With r2SCAN meta-GGA, we obtain for D022 NbPd₃ in I4/mmm (+2.4% biaxial strain in the (001) plane, other dimensions held) a reflectance at 589 nm of 55.29 %, a refractive index at 589 nm of 5.041, an extinction coefficient at 589 nm of 2.933, a refractive index at 193 nm of 0.821 and an extinction coefficient at 193 nm of 2.225.

With DFT-LDA, we obtain for orthorhombic intermetallic FeCoPtPd in Pmmm (remark: doubtful: it includes the strain energy of another functional's geometry) a formation energy of -0.04 eV per atom.

Calculations on tetragonal barium platinum nitride BaPtN in P4₂/mmc with r2SCAN-L yield a volume of 21.1 Å³ per atom.

With RPA@PBEsol, we obtain for tetragonal intermetallic Ni₆IrCo in P4/mmm (remark: doubtful: it includes the strain energy of another functional's geometry) a formation energy of 0.02 eV per atom.

Calculations on rhombohedral Hg₂Zn₅S₅Se₂ in R3m with MS1 yield a calculated smallest direct gap of 0.990 eV.

With r2SCAN meta-GGA, we obtain for tetragonal intermetallic MgPtGa in I4mm a formation energy of -0.66 eV per atom.

Calculations on Co2NiCu in P21/m (-3% uniaxial strain along [100]) with PET-OMat-S (machine-learned potential) yield an energy relative to the unstrained cell of 6.835 meV/atom and a uniaxial stress, positive in tension of -6.512 GPa.

Calculations on rhombohedral UB₂C in R-3m with r2SCAN meta-GGA (remark: doubtful) yield a volume of 11.3 Å³ per atom.

With optPBE-vdW, we obtain for cubic barium tungsten gallium oxide Ba₂WGaO₆ in Fm-3m a density of states within about 0.2 eV of the Fermi level of 0.693 states/eV per atom, a shear modulus (Hill average) of 79.65 GPa, a Young's modulus (Hill average) of 204.1 GPa, an elastic constant C11 of 234.9 GPa, an elastic constant C12 of 116.0 GPa and an elastic constant C44 of 96.87 GPa.

With HSE06+BSE, we obtain for monoclinic POF in P2₁ (+2.4% uniaxial strain along [001]) a binding energy of the lowest direct exciton of 1.661 eV, an energy of the lowest bright exciton of 4.037 eV and a refractive index at 589 nm with excitons of 1.795.

With DFT-LDA, we obtain for trigonal intermetallic Fe₂Al in P-3m1 a density of states within about 0.2 eV of the Fermi level of 0.749 states/eV per atom, a mean Fermi velocity of 3.586 10⁵ m/s, a spin polarisation near the Fermi level of 1.59 %, a largest spin moment on one atom of 1.858 μB, a shear modulus (Hill average) of 88.52 GPa and a Young's modulus (Hill average) of 228.8 GPa.

With GGA-PBEsol, we obtain for hexagonal intermetallic NaSnBi in P6₃mc a volume of 32.5 Å³ per atom.

With BEEF-vdW, we obtain for cubic intermetallic HfMnCoSn in F-43m (on the lattice of TiMnCoSn) a bulk modulus of 239 GPa.

Calculations on monoclinic intermetallic CrCu₅ in C2/m with optB88-vdW yield a magnetic moment of 0.00 μB per atom.

Calculations on trigonal indium bismuth selenide InBi₄Se₇ in P-3m1 (+2% biaxial strain in the (0001) plane) with r2SCAN+D3(BJ) yield a lattice constant a of 4.232 Å, a lattice constant c of 22.25 Å, a density of 7.236 g/cm³, a mean distance to the nearest neighbour of 2.889 Å, a shortest distance from Bi to its first shell of neighbours of 2.849 Å and a longest distance from Bi to its first shell of neighbours of 3.137 Å.

With HSE06 hybrid DFT, we obtain for B1 CaO (-1.2% uniaxial strain along [110]) a calculated smallest direct gap of 5.699 eV, an energy relative to the unstrained cell of 1.243 meV/atom and a uniaxial stress, positive in tension of -2.416 GPa. In experiments on unstrained CaO (NaCl structure, Fm-3m), the smallest direct gap is 6.88 eV (2 K, at X).

With r2SCAN meta-GGA, we obtain for monoclinic HfO2 in P21/c (remark: doubtful) a hole mass (harmonic mean over directions) of 2.546 m_e.

Calculations on tetragonal HfTi₄C₄P in I4/mmm (on the lattice of HfZr4C4P) with r2SCAN meta-GGA yield a density of states within about 0.2 eV of the Fermi level of 0.225 states/eV per atom.

With GGA-PBEsol, we obtain for cubic intermetallic ZrCo₂Al in Fm-3m (on the lattice of ZrCo2Ga) a magnetic moment of 0.24 μB per atom. Measurements on unstrained ZrCo2Al (Fm-3m) find a saturation moment per atom of 0.1975 μB.

With PBEsol+D3(BJ), we obtain for hexagonal intermetallic SrCu₃Al₂ in P6/mmm a density of states within about 0.2 eV of the Fermi level of 0.509 states/eV per atom.

Calculations on μ-phase Ta₆Ni₇ with PET-OMat-S (machine-learned potential) yield a bulk modulus of 205 GPa.

Calculations on monoclinic bismuth sulfide BiS in C2/m with rVV10 yield a volume of 28.4 Å³ per atom.

Calculations on VMoB2 in Amm2 with PET-OMat-S (machine-learned potential) yield a formation energy of -0.69 eV per atom.

With r2SCAN meta-GGA, we obtain for orthorhombic intermetallic La₄Pd₃Li in Pmm2 (on the lattice of La4Au3Li) a mean distance to the nearest neighbour of 3.036 Å and a mean distance from the Pd site to its 9 nearest neighbours of 3.161 Å.

Calculations on rhombohedral ordered Mg₀.₅Zn₀.₅S₀.₅Se₀.₅ in R3m with PET-OMAD-S (machine-learned potential) yield a formation energy of -1.00 eV per atom.

With r2SCAN meta-GGA, we obtain for Cu4CdHgSn2Te8 in Amm2 (at 8 GPa) a lattice constant a of 8.498 Å, a lattice constant b of 8.493 Å, a lattice constant c of 11.88 Å, a density of 7.069 g/cm³, a mean distance to the nearest neighbour of 2.536 Å and a shortest distance from Cu to its first shell of neighbours of 2.473 Å.

With GGA-PBEsol, we obtain for orthorhombic intermetallic TaPt₆Pb in Amm2 a volume of 16.2 Å³ per atom.

With r2SCAN+SOC, we obtain for B19 TiPd in Pmma (+1% uniaxial strain along [001]) a density of states within about 0.2 eV of the Fermi level of 1.017 states/eV per atom and a mean Fermi velocity of 3.255 10⁵ m/s.

Calculations on rhombohedral intermetallic Sc₂Pd₄ZnIn in R-3m (+0.75% biaxial strain in the (11-20) plane) with PET-OMAD-S (machine-learned potential) yield a volume of 16.4 Å³ per atom.

With r2SCAN meta-GGA, we obtain for orthorhombic intermetallic Zr₃Pt in Cmcm an elastic Debye temperature of 237.9 K.

Calculations on trigonal vanadium tungsten nitride V₂WN₃ in P3 (-1% biaxial strain in the (0001) plane) with r2SCAN meta-GGA yield a strain normal to the (0001) plane of 0.521 %.

Calculations on orthorhombic Li₂HgSiS₂Se₂ in Fmm2 with r2SCAN+D3(BJ) yield a formation energy of -0.95 eV per atom.